DFT results

RbTaO3 in Cmmm by r²SCAN -> average volume per atom 14.0 A^3/atom; vs expt.: RbTaO3 (C2/m): volume = 16.53 Å³/atom (diffraction)
iodine(I) bromide (IBr) in P21/c, 4 GPa by BEEF-vdW -> average volume per atom 32.3 A^3/atom
In1 P1 Pt5 in P4/mmm by SCAN -> average volume per atom 15.3 A^3/atom
Au1 Cu5 In2 in I4/mmm by PET-OMAD-S (machine-learned potential) -> average volume per atom 14.4 A^3/atom
post-perovskite magnesium metagermanate by PET-OMat-S (machine-learned potential) -> average volume per atom 9.5 A^3/atom; vs expt.: MgGeO3 (C2/c): volume = 10.88 Å³/atom (293 K, diffraction)
Cd3 Hg1 Mg2 Se6 in P3m1 by LDA -> average volume per atom 27.1 A^3/atom
ordered Ta0.25Nb0.75 in P2/m by r²SCAN -> average volume per atom 18.0 A^3/atom
La2NiSi in R3m by LDA -> average volume per atom 21.9 A^3/atom
Co4Ga3Ge in P4/mmm, +1% uniaxial strain along [110] by r²SCAN -> average volume per atom 11.8 A^3/atom
Pd3 S3 Se2 Te1 in Cm by OFR2 -> average volume per atom 19.0 A^3/atom
S1 Se1 Zr1 in P3m1 by r2SCAN+rVV10 -> average volume per atom 24.3 A^3/atom
Hf3 Se5 Te3 Ti1 in P3m1, 8 GPa by LDA -> average volume per atom 20.9 A^3/atom
scandium monotelluride (ScTe) in P63/mmc, biaxially strained by -0.8% in the (0001) plane by r²SCAN -> average volume per atom 25.2 A^3/atom; vs expt.: unstrained ScTe (P63/mmc): volume = 24.71 Å³/atom (293 K, diffraction)
CuHg2BS4 in I-4, +0.75% uniaxial strain along [100] by HSE06 -> average volume per atom 19.3 A^3/atom
lithium niobate-type zinc metagermanate by BEEF-vdW -> average volume per atom 10.0 A^3/atom
Ag6 N2 O6 S1 Se1 in R3 by r²SCAN -> average volume per atom 14.5 A^3/atom
Mo3WN4 in P-6m2, +0.8% uniaxial strain along [11-20] by HSE06 -> average volume per atom 10.0 A^3/atom
Pb1 Si3 in Fmm2 by PET-OMAD-S (machine-learned potential) -> average volume per atom 25.6 A^3/atom
Al2 C1 Te1 in P-4m2 by r²SCAN -> average volume per atom 18.8 A^3/atom
calcium difluoride (CaF2) in Pnma by optB88-vdW -> average volume per atom 12.6 A^3/atom; vs expt.: CaF2 (Fm-3m): volume = 13.59 Å³/atom (diffraction)
Co1 Si1 V1 in F-43m, biaxially strained by +2.4% in the (001) plane by LDA -> average volume per atom 12.9 A^3/atom; vs expt.: unstrained Co1 Si1 V1 (Pnma): volume = 12.23 Å³/atom (293 K, diffraction)
yttrium selenide fluoride (YSeF) in P-6m2 by GGA-PBEsol -> average volume per atom 17.7 A^3/atom; vs expt.: YSeF (Pnma): volume = 21.28 Å³/atom (diffraction)
Cd1 Mg1 O3 Zn1 in P3m1, 15 GPa by r²SCAN -> average volume per atom 12.0 A^3/atom
Au1 Mg1 O2 in C2/m by r²SCAN -> average volume per atom 12.1 A^3/atom